Simulation summary

Compound  Space group  System  Functional  Remark  Result  experimental value
Au6In5Bi  R32  +3% uniaxial strain along [1-100]  HSE12  -  D(E) averaged from about 0.4 eV below to about 0.4 eV above E_F 0.295 states/eV per atom; elastic strain energy 1.767 meV atom⁻¹; longitudinal stress in uniaxial tension (+) or compression (−) 1.168 GPa  -
monoclinic Hf₂Te  C2/m, #12  -  DFT-HSE06  -  D(E) averaged from about 0.4 eV below to about 0.4 eV above E_F 0.480 states/eV per atom  -
ScFeGe  I4/mmm  spins ferromagnetic  AM05  -  D(E) averaged from about 0.4 eV below to about 0.4 eV above E_F 0.645 states/eV per atom; maximum atom-resolved spin moment 0.001 μB  ScFeGe (P-62m): ordered moment 0.53 μB (for Fe, at 4 K, by neutron diffraction, on a single crystal)
Mg2TaO3  C2/m  -  DFT-r2SCAN  doubtful: a missing or small moment may come from starting with too little spin, or none  D(E) averaged from about 0.4 eV below to about 0.4 eV above E_F 0.293 states/eV per atom  -
Na3LiAl4C4  P-6m2  -  DFT-PBEsol  -  D(E) averaged from about 0.4 eV below to about 0.4 eV above E_F 0.095 states/eV per atom  -
Zr4Ti4CuAg3  Cm  +3% biaxial strain in the (010) plane  MS-PBEl  -  D(E) averaged from about 0.4 eV below to about 0.4 eV above E_F 0.828 states/eV per atom  -
monoclinic AsTe  C2/c, #15  pressure: 3 GPa  rMS-RPBEl  -  D(E) averaged from about 0.4 eV below to about 0.4 eV above E_F 0.262 states/eV per atom  -
In4B2N5As  P3m1  -  OFR2  -  D(E) averaged from about 0.4 eV below to about 0.4 eV above E_F 0.180 states/eV per atom  -
orthorhombic Mn₃Ir₂PdNi₆  Pmm2, #25  -  HSEsol  -  D(E) averaged from about 0.4 eV below to about 0.4 eV above E_F 0.439 states/eV per atom; degree of spin polarisation around E_F -4.50 %; maximum atom-resolved spin moment 3.946 μB  -
orthorhombic CoFe₇B₄  Amm2, #38  pressure: 3 GPa  DFT-PBEsol  -  D(E) averaged from about 0.4 eV below to about 0.4 eV above E_F 0.877 states/eV per atom; degree of spin polarisation around E_F -7.94 %; maximum atom-resolved spin moment 1.804 μB  -
CoPt2Ni9  P-3m1  +1% biaxial strain in the (0001) plane  DFT-HSE06  -  D(E) averaged from about 0.4 eV below to about 0.4 eV above E_F 0.295 states/eV per atom; degree of spin polarisation around E_F -39.50 %; maximum atom-resolved spin moment 2.102 μB  -
monoclinic Zr₃Ti₂Se₁₀  C2/m, #12  -  rev-vdW-DF2  -  D(E) averaged from about 0.4 eV below to about 0.4 eV above E_F 0.270 states/eV per atom  -